How well do first-principles methods describe K3Ni2O4 (Cmcm)?

Volume. Calculations give 16.66 Å³/atom with PBE, 16.71 Å³/atom with PBE+U, 15.56 Å³/atom with r2SCAN+rVV10, 15.87 Å³/atom with r2SCAN, 15.95 Å³/atom with r2SCAN+U and 15.63 Å³/atom with r2SCAN+U+rVV10. Measurements give 16.02 Å³/atom (diffraction).